Simulation summary

Crystal; Space group; System; Functional; Remark; Result; experiment
Ti₂CO; I4₁/amd; Si_C, 1 in 8; PET-OMAD-S (machine-learned potential); -; substitutional energy 3.9 eV; -
K₄AuCuAs₂; C2/m; -; vdW-DF-C09; doubtful; hole effective mass (harmonic mean over directions) 2.045 m₀; -
WB4; P63/mmc; neutral W vacancy, 40-atom cell, W-rich; DFT (PBEsol); -; energy of formation 6.1 eV; -
FeCo₂Al₄; I4/mmm; Co_Al (q = 0), 28-atom cell, from the pure elements; TM; doubtful: it includes the strain energy of another functional's geometry; energy of formation 1.5 eV; -
Ge; P42/mnm; (101) surface, 9.7 Å film, hydrogen-capped; r2SCAN meta-GGA; -; electron affinity χ 3.4 eV; -
TiCo₂Al₂; I4mm; (110) surface plane, 11.9 Å film; DFT (PBEsol); -; computed energy gap 0.0 eV; -
La₆IrCo; R3̄; Pd_Co, 1 in 4; r2SCAN meta-GGA; -; electronic density of states near the Fermi level (within about 0.4 eV) 1.097 states/eV per atom; -
HfTiMo2N2; Imma; -; r2SCAN meta-GGA; -; heat of formation -1.2 eV per atom; -
TiSi₃TaC₅; P3m1; B_C (site 2 of 5), 1 in 20; DFT (PBEsol); -; electronic density of states near the Fermi level (within about 0.4 eV) 0.214 states/eV per atom; -
Zr₆N₆TeS₂; P3̄1m; -; DFT-LDA; doubtful: it includes the strain energy of another functional's geometry; heat of formation -1.9 eV per atom; -
TaW3; -; (010) film, about 9 Å thick ({110} on the underlying cubic axes); HSE06 hybrid DFT; -; workfunction 4.8 eV; -
RhPCl₂; P3m1; 2D sheet, 1 layer; r2SCAN+D3(BJ); doubtful; ionization energy 7.4 eV; -
La2YLuO6; P21/c; Hf substituting for Lu, 1 in 4; r2SCAN meta-GGA; -; "cell parameter a 5.851 Å; b-axis lattice constant 6.040 Å; unit-cell edge length c 10.22 Å; average bond length at the dopant site (6 nearest neighbors) 2.124 Å; change in cell volume per atom -0.713 %"; -
BiSbWO₆; Cm; -; DFT-LDA; -; computed energy gap 1.3 eV; -
Ca₂AlGeP; P2₁/m; V_Ge (q = 0), 30-atom cell, from the pure elements; BLYP; doubtful: it includes the strain energy of another functional's geometry; energy of formation 2.0 eV; -
La3GaO; P4/mmm; -; OFR2; doubtful: it includes the strain energy of another functional's geometry; heat of formation -1.4 eV per atom; -
CaLa₂O₂; I4/mmm; -; MACE-MPA-0 (machine-learned potential); doubtful: it relaxed to a cell whose proportions differ from the given one's by over 8%; "Hill shear modulus 17.59 GPa; VRH-averaged elastic modulus E 45.58 GPa; elastic stiffness coefficient c11 82.94 GPa; elastic stiffness coefficient c12 27.27 GPa; elastic stiffness coefficient c13 21.72 GPa; elastic stiffness coefficient c33 44.26 GPa"; -
1T-NbS₂; P3̄m1; Se_S, 1 in 18; HSE06+D3(BJ); doubtful: the cells may differ in a second way, such as a distortion that only some of them made, so their differences needn't come from the stated change; electronic density of states near the Fermi level (within about 0.4 eV) 0.299 states/eV per atom; -
Rb₂CdZn₂S₄; C2/m; Cd_Zn (q = 0), 36-atom cell, from the pure elements; MACE-MPA-0 (machine-learned potential); -; energy of formation 0.4 eV; -
Co₂Cu₂Al; I4/mmm; (001) surface plane, 21.3 Å film; DFT-LDA; -; surface energy per unit area 2.1 J m-2; -
ordered CuIn₀.₅Al₀.₅SSe; P1; Ti_In, 1 in 4; HSE06 hybrid DFT; -; "computed maximum bandgap in the neighbourhood of the Fermi energy 1.930 eV; computed occupied-unoccupied gap 1.930 eV; total spin magnetic moment of the cell 1 μ_B; largest local spin magnetic moment μ_spin 0.905 μ_B"; -
ordered TiS₀.₅Te₁.₅; Pm; Sb_Te (site 2 of 3), 1 in 12; HSE06+D3(BJ); -; electronic density of states near the Fermi level (within about 0.4 eV) 0.219 states/eV per atom; -
Ti2Pt2Se5Te3; P3m1; -; HSE06+D3(BJ); doubtful: the run may have ended in a false, metastable or unconverged electronic or spin state; largest local spin magnetic moment μ_spin 0.178 μ_B; -
Ta₂Co; I4/mcm; Li_Co, 1 in 8; HSE06 hybrid DFT; -; electronic density of states near the Fermi level (within about 0.4 eV) 0.667 states/eV per atom; -
NiCo₃Ru; Cmcm; -; SevenNet-l3i5 (machine-learned potential); -; "transverse acoustic velocity v_T in polycrystalline form 2.728 km/s; Θ_D (elastic) 405.8 K"; -
TeOF₂; Pca2₁; N_O, 12.5% N; r2SCAN+D3(BJ); -; "total spin magnetic moment of the cell 1 μ_B; largest local spin magnetic moment μ_spin 0.325 μ_B"; -
Ti3ZnN; R-3m; -; DFT (PBEsol); -; V/N 13 Å³/atom; -
TiMo₆; Fmmm; (100) surface plane, 6.3 Å film; r2SCAN meta-GGA; -; surface energy per unit area 3.3 J m-2; -
VTlF₂; R3̄m; (112̄0) surface plane, 6.5 Å film; r2SCAN meta-GGA; -; "electronic density of states near the Fermi level (within about 0.2 eV) 0.257 states/eV per atom; spin polarization near E_F 6.83 %; largest local spin magnetic moment μ_spin 2.388 μ_B"; -
wurtzite-derived Mg₂PN₃; -; Y_Mg, 1 in 16; HISS; -; "computed maximum bandgap in the neighbourhood of the Fermi energy 4.211 eV; computed occupied-unoccupied gap 1.196 eV; total spin magnetic moment of the cell 1 μ_B"; undoped Mg2PN3 (Cmc21): band gap 5.0 eV (powder, diffuse reflectance)
ZrTi₂Re₈Al; P3m1; -; r2SCAN meta-GGA; -; V/N 16 Å³/atom; -
HfZrNbN₂; R3m; B_N (next to 3 Hf and 3 Zr), 25% B; HSE03; -; electronic density of states near the Fermi level (within about 0.4 eV) 0.374 states/eV per atom; -